Simulation summary

RbCrF₃ in I4/mcm was studied in PBE, where its volume equals 16.3 Å³/atom. Within r2SCAN, ZrNiCu₂Be₂ in Cmmm is found to have a formation energy of -0.24 eV/atom. KNpO₃ in Pm3̄m was studied in r2SCAN, where its magnetic moment equals 0.00 μB/atom. Within r2SCAN, KCu₂F₆ in I4₁/amd is found to have a spin polarisation of a current along its best direction of 98 %, a largest altermagnetic splitting of 0.53 eV, a mean altermagnetic splitting of 0.179 eV and a lead of the best altermagnetic order over the best other of 13.0 meV per magnetic atom. ThNCl in P4/nmm was studied in r2SCAN, where its density equals 7.97 g/cm³, its energy above competing phases equals -315 meV/atom and its cohesive energy equals 6.43 eV/atom. Sr2LuTaO6 in I4/m was studied in HSE06, where its calculated band gap equals 5.47 eV. Within HSEsol, Cu₂SiP₂ in I4̄2d is found to have a density of 4.66 g/cm³ and an energy above competing phases of 16 meV/atom. Within PBE, half-Heusler MgAuSn is found to have a magnetic moment of 0.00 μB/atom. Within r2SCAN, Ta₄Os₂Ge₃ in Ima2 is found to have a volume of 15.8 Å³/atom. Within PBE, Cr₂AsO₆ in P4₂/mnm is found to have a calculated band gap of 0.00 eV. Within r²SCAN+U+rVV10, CrV2Cl6 in Pc is found to have a magnetic moment of 0.00 μB/atom. CuSbF₇ in Imma (bands: r2scan, kelvin: 600) was studied in r²SCAN+DMFT on the frontier bands at 600 K, paramagnetic, where its paramagnet's gap by DMFT on the frontier bands equals 4.6 eV, its paramagnet's lasting local moment along one axis by DMFT on the frontier bands equals 1 μB and its instantaneous local moment along one axis by DMFT on the frontier bands equals 1 μB. Within r²SCAN+rVV10, LiAsTe₂ in I4₁/amd is found to have a volume of 24.8 Å³/atom. Within r²SCAN+U, quadruple perovskite LaCu₃Fe₄O₁₂ is found to have a largest atomic moment of 3.92 μB, a magnetisation of 0.00 T and a lead of parallel spins over the best other order of -187 meV per magnetic atom. Experiment gives LaCu3Fe4O12 (Im-3) an ordered moment of 4 μB (for Fe, 50 K, neutron powder diffraction). Within PBE, Ti6BiSb in R-3 is found to have a density of 7.01 g/cm³, a cohesive energy of 4.86 eV/atom and a states at Fermi level of 1.71 per eV per atom. Within G0W0 from r²SCAN, SiBPO6 in P1 (start: r²SCAN) is found to have a least direct gap by G0W0 from r2SCAN of 10.19 eV and an excess of the least direct gap over the band gap by G0W0 from r2SCAN of 0.13 eV. NaYSn in P6₃/mmc was studied in r2SCAN, where its formation energy equals -0.61 eV/atom. HgPt(CN)2 in Pmn21 was studied in PBEsol, on the structure from r²SCAN+rVV10, of the electrons alone, at long wavelengths, where its refractive index in PBEsol equals 2.777 and its birefringence in PBEsol equals 0.914. Rb2HgNiF6 in Fm-3m was studied in r²SCAN+U, where its formation energy equals -2.42 eV/atom. Within HSE06, Cs₃Bi₂Cl₉ in R3̄m is found to have a calculated least direct gap of 4.02 eV. In the lab, Cs3Bi2Cl9 (Pnma) shows a smallest direct gap of 4.42 eV (295 K, continuum onset). Fr₂ScBr₅ in P4/mmm was studied in r²SCAN+rVV10, where its volume equals 40.2 Å³/atom. Cu9O8 in P2/m was studied in r2SCAN, where its formation energy equals -0.65 eV/atom. Within r²SCAN+rVV10, ordered K₀.₅Li₀.₅YSe₂ in Cmcm is found to have a volume of 25.8 Å³/atom. KZn₄Sb₃O₁₂ in R3 was studied in r2SCAN, where its volume equals 12.5 Å³/atom. In the lab, it shows a volume of 12.44 Å³/atom (293 K, diffraction).